DFT results

alpha-tin monosulfide (space group Pnma), -3.6% equibiaxial strain in (010), other strain components zero | PBEsol (remark: doubtful: it relaxed to a cell whose proportions differ from the given one's by over 8%) | theoretical smallest direct gap 0.386 eV [experimental value: unstrained SnS (orthorhombic, Pnma): smallest direct gap = 1.3 eV (approximate)]
Sr2ZnSi3 (space group Cm) | vdW-DF-cx (remark: doubtful: it includes the strain energy of another functional's geometry) | formation energy -0.40 eV per atom
Y2Sc2SeS3 (space group Pm) | PBEsol | formation energy -1.96 eV per atom
zirconium disulfide (ZrS2) (space group P63mc), +1.2% [0001] uniaxial strain | LDA | theoretical smallest direct gap 1.538 eV
BiAgMg (space group P63mc) | r2SCAN | theoretical band gap 0.00 eV
ScGaAlN3 (space group Imm2), at 2.5 GPa | HSE06 | theoretical band gap 2.97 eV
NbIr2Cu (space group I4/mmm) | TM (remark: doubtful: it includes the strain energy of another functional's geometry) | formation energy -0.36 eV per atom
magnesium pyrovanadate (Mg2V2O7) (space group C2/m) | PET-MAD-S 1.6 (machine-learned potential) | bulk modulus 108 GPa
Mg2ScCu (space group F-43m), on the lattice of Mg2ScPd | r2SCAN | mean distance to the nearest neighbour 2.901 Å | mean distance from the Cu site to its 8 nearest neighbours 2.901 Å
MgZn3S4 (space group P3m1) | HSE06 | theoretical band gap 3.47 eV [experimental value: Zn0.75Mg0.25S (alloy, P63mc): band gap = 3.95 eV (film, 300 K, optical transmission)]
ScBaO2F (space group P4/mmm) | r2SCAN | theoretical band gap 3.62 eV
SnNiPd2 (space group Fm-3m) | PBEsol | formation energy -0.35 eV per atom